Within DFT-PBEsol, Mg14SnSb (Amm2) (+1.2% biaxial strain in the (001) plane) is found to have an a-axis lattice constant of 10.20 angstrom, a b-axis length of 6.877 angstrom, a cell length c of 10.53 angstrom, a mass density of 2.611 g cm⁻³, an average nearest-neighbour interatomic distance of 3.122 angstrom and a min. Sn–1NN distance of 3.123 angstrom.
ordered Mg0.5Zn0.5Se (#186) (at 8 GPa) was studied in DFT (LDA), where its a-axis lattice constant equals 3.896 angstrom, its cell length c equals 12.86 angstrom, its mass density equals 4.863 g cm⁻³, its average nearest-neighbour interatomic distance equals 2.369 angstrom, its min. Mg–1NN distance equals 2.420 angstrom and its longest Mg bond length in the first coordination shell equals 2.453 angstrom.
Sb2Se2Te (R3m) was studied in rev-vdW-DF2, where its a-axis lattice constant equals 4.145 angstrom, its cell length c equals 29.11 angstrom, its mass density equals 6.085 g cm⁻³ and its average nearest-neighbour interatomic distance equals 2.932 angstrom. In experiments on it, a = 4.112, c = 29.495 Å (diffraction).
SnSi2Ge3 (#21) was studied in DFT-PBEsol, where its a-axis lattice constant equals 5.729 angstrom, its b-axis length equals 17.17 angstrom, its cell length c equals 5.742 angstrom, its mass density equals 4.617 g cm⁻³ and its average nearest-neighbour interatomic distance equals 2.451 angstrom.
Within PBE+D3(BJ), nickel phosphorus trisulfide (NiPS3) (#12) (-0.5% biaxial strain in the (001) plane) is found to have an a-axis lattice constant of 5.720 angstrom, a b-axis length of 9.911 angstrom, a cell length c of 6.455 angstrom, a mass density of 3.527 g cm⁻³, an average nearest-neighbour interatomic distance of 2.109 angstrom and a min. Ni–1NN distance of 2.400 angstrom. As measured, NiPS3 (monoclinic layered, C2/m) has a = 5.815, b = 10.087, c = 6.627 Å (powder XRD, on the paper's own axes).
Within DFT-r2SCAN, Laves phase KBi2 is found to have an a-axis lattice constant of 9.541 angstrom, a mass density of 6.991 g cm⁻³, an average nearest-neighbour interatomic distance of 3.567 angstrom, a min. K–1NN distance of 3.955 angstrom and a longest K bond length in the first coordination shell of 4.131 angstrom. In the lab, it shows a = 9.52 Å (cF24).
Within DFT-r2SCAN, ordered Ge0.25Si0.75 (#10) (-0.8% biaxial strain in the (100) plane) is found to have an a-axis lattice constant of 6.737 angstrom, a b-axis length of 3.858 angstrom, a cell length c of 6.671 angstrom, a mass density of 3.182 g cm⁻³, an average nearest-neighbour interatomic distance of 2.357 angstrom and a min. Si–1NN distance of 2.345 angstrom.
Mn5NiSnGe (Amm2) (-1.5% uniaxial strain along [001]) was studied in DFT-PBE, where its a-axis lattice constant equals 4.222 angstrom, its b-axis length equals 5.361 angstrom, its cell length c equals 9.077 angstrom, its mass density equals 8.483 g cm⁻³, its average nearest-neighbour interatomic distance equals 2.509 angstrom and its min. Ni–1NN distance equals 2.505 angstrom.
Within rev-vdW-DF2, a freestanding sheet of ordered GeSe0.5Te0.5 is found to have an a-axis lattice constant of 4.089 angstrom, a b-axis length of 4.286 angstrom and a separation of the outermost nuclei along the surface normal of 8.765 angstrom.
AsRuO3 (R3m) was studied in DFT (LDA), where its a-axis lattice constant equals 5.532 angstrom, its cell length c equals 7.057 angstrom, its mass density equals 5.966 g cm⁻³, its average nearest-neighbour interatomic distance equals 1.885 angstrom, its min. Ru–1NN distance equals 1.977 angstrom and its longest Ru bond length in the first coordination shell equals 2.038 angstrom.
CsRbCd2F6 (Fm-3m) (-1% uniaxial strain along [111]) was studied in DFT-PBE, where its a-axis lattice constant equals 9.056 angstrom, its mass density equals 4.983 g cm⁻³, its average nearest-neighbour interatomic distance equals 2.449 angstrom, its min. F–1NN distance equals 2.264 angstrom, its longest F bond length in the first coordination shell equals 2.264 angstrom and its average lateral strain equals 0.346 %.
Within DFT-PBEsol, Ti5Pt5Ge3Si2 (R3m) (+2.4% biaxial strain in the (0001) plane) is found to have an a-axis lattice constant of 4.261 angstrom, a cell length c of 50.12 angstrom, a mass density of 9.411 g cm⁻³, an average nearest-neighbour interatomic distance of 2.527 angstrom, a min. Ti–1NN distance of 2.497 angstrom and a longest Ti bond length in the first coordination shell of 2.596 angstrom.
Within DFT-PBEsol, C14 Laves phase TiFe2 (-2% biaxial strain in the (11-20) plane) is found to have an a-axis lattice constant of 4.589 angstrom, a cell length c of 7.474 angstrom, a mass density of 7.626 g cm⁻³, an average nearest-neighbour interatomic distance of 2.386 angstrom, a min. Ti–1NN distance of 2.659 angstrom and a longest Ti bond length in the first coordination shell of 2.863 angstrom. Measurements on TiFe2 (P63/mmc) find a = 4.793, c = 7.81 Å (powder, energy-dispersive XRD at zero pressure).
TaNbS5 (#38) was studied in DFT-PBE, where its a-axis lattice constant equals 4.764 angstrom, its b-axis length equals 4.911 angstrom, its cell length c equals 14.80 angstrom, its mass density equals 4.165 g cm⁻³, its average nearest-neighbour interatomic distance equals 2.392 angstrom and its min. S–1NN distance equals 2.347 angstrom.
Within DFT-r2SCAN, a freestanding sheet of HfTiSe2Te2 is found to have an a-axis lattice constant of 3.786 angstrom, a b-axis length of 6.554 angstrom, an average nearest-neighbour interatomic distance of 2.662 angstrom and a separation of the outermost nuclei along the surface normal of 3.286 angstrom.
Within DFT-PBE, CaMg2Ni9 (R-3m) is found to have an a-axis lattice constant of 4.851 angstrom and a cell length c of 23.50 angstrom. As measured, it has a = 4.905, c = 23.787 Å (PuNi3 type).
Within DFT-r2SCAN, AuCuSn2 (#58) is found to have an a-axis lattice constant of 5.271 angstrom, a b-axis length of 7.294 angstrom, a cell length c of 4.346 angstrom, a mass density of 9.897 g cm⁻³, an average nearest-neighbour interatomic distance of 2.687 angstrom and a min. Cu–1NN distance of 2.636 angstrom.
Within PBE+U, MgPdMnO4 (#74) is found to have an a-axis lattice constant of 6.065 angstrom, a b-axis length of 6.190 angstrom and a cell length c of 8.675 angstrom.
WGeSi (#38) was studied in DFT-r2SCAN, where its a-axis lattice constant equals 9.257 angstrom, its b-axis length equals 4.625 angstrom, its cell length c equals 7.984 angstrom, its mass density equals 11.06 g cm⁻³, its average nearest-neighbour interatomic distance equals 2.615 angstrom and its min. Ge–1NN distance equals 2.602 angstrom.
LaVF6 (#67) was studied in PBE+U, where its a-axis lattice constant equals 7.436 angstrom, its b-axis length equals 10.28 angstrom and its cell length c equals 5.451 angstrom.
Within DFT-PBEsol, CSi7 (#8) is found to have an a-axis lattice constant of 12.13 angstrom, a b-axis length of 3.628 angstrom, a cell length c of 6.343 angstrom, a mass density of 2.521 g cm⁻³, an average nearest-neighbour interatomic distance of 2.129 angstrom and an angle β between the conventional lattice vectors a and c of 100.1 deg.
rutile SnO2 (P42/mnm) was studied in DFT (LDA), where its a-axis lattice constant equals 4.730 angstrom, its cell length c equals 3.199 angstrom, its mass density equals 6.993 g cm⁻³, its average nearest-neighbour interatomic distance equals 2.047 angstrom, its min. O–1NN distance equals 2.047 angstrom and its longest O bond length in the first coordination shell equals 2.059 angstrom. Experiment gives SnO2 (P42/mnm) a = 4.737, c = 3.186 Å (rutile, 298 K) and a density of 6.95 g/cm³ (298 K).
TmCr4C4 (#86) was studied in DFT-PBE, where its a-axis lattice constant equals 6.927 angstrom and its cell length c equals 3.807 angstrom.
ordered Co2Si0.75Ge0.25 (#6) (+1% biaxial strain in the (001) plane) was studied in DFT-PBE, where its a-axis lattice constant equals 4.980 angstrom, its b-axis length equals 3.774 angstrom, its cell length c equals 7.029 angstrom, its mass density equals 7.899 g cm⁻³, its average nearest-neighbour interatomic distance equals 2.327 angstrom and its min. Ge–1NN distance equals 2.344 angstrom.
Within DFT-PBEsol, ordered Sc0.5In0.5N (#166) is found to have an a-axis lattice constant of 3.252 angstrom, a cell length c of 15.57 angstrom, a mass density of 6.561 g cm⁻³ and an average nearest-neighbour interatomic distance of 2.264 angstrom.
Within DFT-PBEsol, Ga7AlP3As5 (#6) (+1% biaxial strain in the (001) plane) is found to have an a-axis lattice constant of 6.900 angstrom, a b-axis length of 3.985 angstrom, a cell length c of 13.03 angstrom, a mass density of 4.629 g cm⁻³, an average nearest-neighbour interatomic distance of 2.401 angstrom and a min. Al–1NN distance of 2.366 angstrom.
Within DFT-r2SCAN, HfZrN2O (#8) is found to have an a-axis lattice constant of 13.69 angstrom, a b-axis length of 3.265 angstrom, a cell length c of 8.175 angstrom, a mass density of 8.707 g cm⁻³, an average nearest-neighbour interatomic distance of 2.125 angstrom and an angle β between the conventional lattice vectors a and c of 100.6 deg.
Within DFT-PBE, TaNbCN (#156) (-2.4% biaxial strain in the (0001) plane) is found to have an a-axis lattice constant of 3.189 angstrom, a cell length c of 6.030 angstrom, a mass density of 9.379 g cm⁻³, an average nearest-neighbour interatomic distance of 2.039 angstrom, a min. C–1NN distance of 2.042 angstrom and a longest C bond length in the first coordination shell of 2.076 angstrom.
Within DFT-r2SCAN, HfNb2N3 (#10) (at 5 GPa) is found to have an a-axis lattice constant of 5.451 angstrom, a b-axis length of 3.121 angstrom, a cell length c of 7.638 angstrom, a mass density of 10.38 g cm⁻³, an average nearest-neighbour interatomic distance of 2.189 angstrom and a min. Hf–1NN distance of 2.176 angstrom.
SrLa2P2Cl2 (#9) was studied in DFT-PBEsol, where its a-axis lattice constant equals 9.107 angstrom, its b-axis length equals 12.62 angstrom, its cell length c equals 7.448 angstrom, its mass density equals 4.621 g cm⁻³, its average nearest-neighbour interatomic distance equals 2.871 angstrom and its angle β between the conventional lattice vectors a and c equals 123.2 deg.
Within DFT-PBEsol, InGa5As6 (#157) is found to have an a-axis lattice constant of 6.997 angstrom, a cell length c of 6.656 angstrom, a mass density of 5.372 g cm⁻³ and an average nearest-neighbour interatomic distance of 2.463 angstrom.
Within DFT-PBE, hcp iridium (#194) (+1.5% biaxial strain in the (11-20) plane) is found to have an a-axis lattice constant of 2.772 angstrom, a cell length c of 4.512 angstrom, a mass density of 21.52 g cm⁻³, an average nearest-neighbour interatomic distance of 2.721 angstrom, a min. Ir–1NN distance of 2.721 angstrom and a longest Ir bond length in the first coordination shell of 2.772 angstrom. As measured, unstrained Ir (fcc, Fm-3m) has a density of 22.4 g/cm³ (293 K).